Computed values

Within r²SCAN, GaAlNP in P3m1 (+3% [0001] uniaxial strain) is found to have a theoretical E_gap of 0.00 eV. Within rVV10, W2PtReS8 in P3m1 is found to have a theoretical E_gap of 0.00 eV. Within PBEsol, Bi2O2S in I4/mmm (on the lattice of Bi2O2Se) is found to have a theoretical E_gap of 0.70 eV. In3BAs4 in Pm (+3% uniaxial strain along [010]) was studied in PBE, where its theoretical E_gap equals 0.00 eV. Within PBE+D3, CdSb (cadmium antimonide) in Pbca ((001) plane strained biaxially by -0.75%) is found to have a theoretical E_gap of 0.16 eV. Experimentally, unstrained CdSb (Pbca) has a band gap of 0.46 eV (298 K). Within HSE06, ScTaO4 in P2/c (on the lattice of DyTaO4) is found to have a theoretical E_gap of 5.27 eV. HfZrSn2S8 in Pm ((001) plane strained biaxially by +2%) was studied in HSE06+D3(BJ)-ATM, where its theoretical E_gap equals 1.74 eV. K8LiAlP4 in C2/m was studied in PBE (remark: doubtful: the gap is so narrow that the bands may be crossed or inverted), where its theoretical E_gap equals 0.04 eV. Within PBEsol, LuTaO4 in P-4m2 is found to have a theoretical E_gap of 2.06 eV. Within PBE, La2I3Br3 in P-6 is found to have a theoretical E_gap of 2.61 eV. Al2InGa3N3As3 in P31m was studied in HSEsol, where its theoretical E_gap equals 0.00 eV. HfZrO4 (HZO) in P-4m2 ((001) plane strained biaxially by +1.2%) was studied in HSE06, where its theoretical E_gap equals 5.67 eV. Within PBE, CsInO2 in P63/mmc (at 4 GPa) is found to have a theoretical E_gap of 2.03 eV. Na2TaNbO6 in R3 ((0001) plane strained biaxially by +1.5%) was studied in AM05, where its theoretical E_gap equals 4.14 eV. Cd2HfZrO6 in P4/mmm (external pressure of 10 GPa) was studied in LDA, where its theoretical E_gap equals 0.00 eV. Within GLLB-SC, SnSi7C8 in P3m1 is found to have a theoretical E_gap of 1.82 eV. GaB2P3 in Cmc2_1 ((100) plane strained biaxially by -1.2%) was studied in HSE06@PBE, where its theoretical E_gap equals 0.98 eV. Within PBEsol, PtNiAl3 in P3m1 (at 12 GPa) is found to have a theoretical E_gap of 0.00 eV. tetragonal strontium titanate in I4/mcm (ε = +2% along [001], all other strain components zero) was studied in HSE06+D3(BJ)-ATM, where its theoretical E_gap equals 3.44 eV. In the lab, unstrained SrTiO3 (perovskite, I4/mcm) shows a band gap of 3.26 eV (single crystal, 3 K, optical absorption). Within optB88-vdW, Pt4SiGe3 in Pm ((100) plane strained biaxially by +1%) is found to have a theoretical E_gap of 0.00 eV. Within HSE06@PBE, BaSrSn2S6 in Imm2 is found to have a theoretical E_gap of 0.56 eV. Pb2SeTe in R-3m was studied in PBE0@PBE, where its theoretical E_gap equals 1.28 eV. Measurements on PbSe0.5Te0.5 (alloy, Fm-3m) find a band gap of 0.3 eV (300 K, optical gap). Na5InS4 in P21/m (+0.75% biaxial strain in the (010) plane) was studied in WC, where its theoretical E_gap equals 2.05 eV. A sheet of InS (-1.5% uniaxial strain in its plane, at right angles to a shortest lattice vector) was studied in PBE, where its theoretical E_gap equals 2.08 eV. Within HSE06@PBE, a free-standing 2D crystal of BiSb5Te9 (in-plane uniaxial ε = -2%, ⊥ shortest lattice translation) is found to have a theoretical E_gap of 1.10 eV. InGaAl2N4 in P3m1 was studied in r2SCAN+rVV10, where its theoretical E_gap equals 1.52 eV. Within HSEsol, Hg2AsCl in P3m1 is found to have a theoretical E_gap of 0.00 eV. Within PBE0@PBE, orthorhombic lanthanum lutetium oxide (+3% [001] uniaxial strain) is found to have a theoretical E_gap of 8.03 eV. In experiments on LaLuO3 (Pnma), the optical gap is 5.6 eV (at an unstated temperature, on a single crystal). Within r2SCAN+D3(BJ), LaBiTe3 in Cmcm is found to have a theoretical E_gap of 0.20 eV. SiGe5N8 in Pm (+0.5% biaxial strain in the (001) plane) was studied in HSE06@PBE, where its theoretical E_gap equals 4.07 eV. Within LDA, GeO2 in I41/amd is found to have a theoretical E_gap of 2.21 eV. Experimentally, GeO2 (rutile, P42/mnm) has a band gap of 4.68 eV (10 K, optical absorption). vacancy-ordered double perovskite cesium hexabromostannate in Fm-3m (in the unit cell of Cs2SnCl6) was studied in HSE06@PBE, where its theoretical E_gap equals 2.15 eV.